Calculated properties

With DFT-HSE06, we obtain for a vacancy of Hf next to interstitial Li in monoclinic HfO2 (space group P21/c) (remark: the atom fills the vacancy) a M$_{tot}$ (q = -3) of 0 μB.

With r²SCAN+rVV10 with HSE06 band edges, we obtain for phosphorus on the selenium site (P$_\text{Se}$) in Ba$_{2}$TeSe$_{2}$ (space group I4/mmm) an emission linewidth at 300 K for electron capture by the 0 charge state of 0.35 eV.

With r²SCAN+rVV10, we obtain for a (001) slab of C$_{8}$H$_{6}$Br$_{2}$CdN$_{4}$ (space group Cmcm) (terminated by Br over CdC$_{8}$N$_{4}$H$_{6}$, from the bulk band edges) an EA of 5.16 eV.

Calculations on fluorine on the oxygen site (F$_\text{O}$) in La$_{3}$ONS$_{2}$ (space group C2/m) with DFT-HSE06 yield a charge-state transition level (+1/0) referenced to the VBM of 2.88 eV and a charge-state transition level (+1/0) under the CBM of 0.04 eV.

Calculations on a neutral oxygen vacancy defect (Vac$_\text{O}$) in wolframite-type gallium niobate (at (0.27, 0.39, 0.42), Wyckoff 4g, in the O-rich regime) with DFT-r2SCAN yield a ΔE$_{f}$ without atomic relaxation of 5.83 eV and a Δμ$_{tot}$ of 0.0 μB.

Calculations on a (001) slab of BaAs$_{2}$ (space group Pc) (terminated by BaAs over As) with r²SCAN+rVV10 yield a work function φ of 3.87 eV.

Calculations on a lanthanum vacancy defect next to nitrogen on the oxygen site (Vac$_\text{La}$–N$_\text{O}$) in hexagonal lanthana with DFT-HSE06 (remark: the host may rearrange around N_O–v_La(0)) yield a M$_{tot}$ (q = 0) of 2 μB.

With r²SCAN with HSE06 band edges, we obtain for chlorine on the oxygen site (Cl$_\text{O}$) in xenotime yttrium orthophosphate (space group I4$_{1}$/amd) (in the growth regime where the defect forms most readily) a formation energy with the Fermi level at midgap of 2.96 eV.

Calculations on iron on the magnesium site (Fe$_\text{Mg}$) in Mg$_{2}$Ge$_{3}$O$_{8}$ (space group C2/m) with r²SCAN with HSE06 band edges yield an emission FWHM at 300 K for hole capture in charge state 0 of 0.64 eV.

Calculations on the (001) surface of U2W3Si4 (space group P21/c) (ending in half a plane of W over U) with DFT-r2SCAN yield a site-projected magnetic moment of the outermost U atoms of 2.41 μB.

With DFT-HSE06, we obtain for N on S's site in Ge4Se3S (space group P-1) (remark: further charges may be stable) a charge-state transition level (0/-1) referenced to the VBM of 0.11 eV and a charge-state transition level (0/-1) under the CBM of 1.35 eV.

With r²SCAN with HSE06 band edges, we obtain for an oxygen vacancy defect (Vac$_\text{O}$) in La$_{2}$MgGeO$_{6}$ (space group R-3) a ZPL energy for hole capture by the 0 charge state of 3.26 eV, a Franck–Condon relaxation energy on hole trapping by the 0 charge state of 1.42 eV, a mean energy of the phonons coupled to hole capture by a centre of charge 0 of 49 meV, a lower limit of the Huang-Rhys parameter for hole capture at q = 0 of 28.8, a classical hole capture barrier from the configuration coordinate diagram (initial charge 0) of 0.60 eV and a free-to-bound emission peak (radiative hole capture, initial q = 0) of 1.85 eV.

Calculations on a (210) slab of luzonite-type In$_{3}$GaAs$_{4}$ (space group P-43m) (terminated by As over 2 In and, on the other side, terminated by As over InGa) with r²SCAN+rVV10 yield a mean surface excess energy per unit area of 0.91 J m-2 and a mean tensile surface stress averaged over in-plane directions of 1.7 N/m.

With DFT-r2SCAN, we obtain for L10 iron platinum a m(Fe) of 3.29 μB and a m(Pt) of 0.40 μB. In experiments on FePt (P4/mmm), the ordered moment is 2.8 μB (for Fe, by neutron diffraction, on a bulk sample).

Calculations on arsenic on the selenium site (As$_\text{Se}$) in zinc-blende ZnSe with DFT-HSE06 (remark: further charges may be stable) yield a charge-state transition level (0/-1) referenced to the VBM of 0.65 eV and a charge-state transition level (0/-1) under the CBM of 1.77 eV. In experiments on ZnSe (F-43m), the defect level above the valence band is 110 meV (for As, acceptor, approximate value).

Calculations on Cl on O's site in Sr3WO6 (space group R-3) (site 18f at 0.03 0.18 0.41) with DFT-HSE06 (remark: further charges may be stable) yield a charge-state transition level (+1/0) referenced to the VBM of 4.03 eV and a charge-state transition level (+1/0) under the CBM of 0.71 eV.